Simulation summary

Calculations on kesterite Ag2S4SiZn (uniaxial [110] strain of -0.8%) with PET-OMat-S (machine-learned potential) yield a volume per atom of 21.2 Å³ per atom.
Calculations on Cu2Ir2Rh (C2/m, monoclinic) with DFT (PBEsol) (remark: doubtful: it relaxed to a cell whose proportions differ from the given one's by over 8%) yield a volume per atom of 13.1 Å³ per atom.
Experiment gives unstrained La4O4Se3 (Amm2) a volume of 21.02 Å³/atom (298 K, diffraction). Calculations on La4O4Se3 (Amm2, orthorhombic) (-1.6% (010) biaxial strain) with DFT (LDA) yield a volume per atom of 19.7 Å³ per atom.
Calculations on MgNOY (P4/mmm, tetragonal) with WC yield a volume per atom of 12.5 Å³ per atom.
With hybrid DFT (HSE06), we obtain for Ir2Si (P-62m, hexagonal) a volume per atom of 13.7 Å³ per atom.
Calculations on Al3B8Sc (P6/mmm, hexagonal) with DFT (r2SCAN) yield a volume per atom of 8.8 Å³ per atom.
With hybrid DFT (HSE06), we obtain for Cu3GaTi2 (P4/mmm, tetragonal) a volume per atom of 14.2 Å³ per atom.
Calculations on DyAlO3 (dysprosium aluminate) (R-3c, rhombohedral) with SevenNet-0 (machine-learned potential) yield a volume per atom of 10.4 Å³ per atom.
Calculations on CoFe2Ir6 (P-31m, trigonal) with DFT (r2SCAN) (remark: doubtful) yield a volume per atom of 13.5 Å³ per atom.
With vdW-DF-cx, we obtain for As4Ga3In3P2 (P3m1, trigonal) a volume per atom of 25.4 Å³ per atom.
With DFT (PBEsol), we obtain for PdScSi (P-62m, hexagonal) a volume per atom of 16.0 Å³ per atom.
Calculations on Nb2PdSi2 (Immm, orthorhombic) (uniaxial [100] strain of +1.5%) with WC yield a volume per atom of 15.2 Å³ per atom.
Calculations on C54 Al2Ru (pressurized to 8 GPa) with DFT (PBEsol) yield a volume per atom of 13.2 Å³ per atom.
With PET-OMat-S (machine-learned potential), we obtain for AgGa3In2S4Se4 (P2, monoclinic) a volume per atom of 25.9 Å³ per atom.
With SevenNet-l3i5 (machine-learned potential), we obtain for BiMn2S (R-3m, rhombohedral) a volume per atom of 17.9 Å³ per atom.
Calculations on PbS3SnTl2 (Cm, monoclinic) with DFT (r2SCAN) yield a volume per atom of 28.2 Å³ per atom.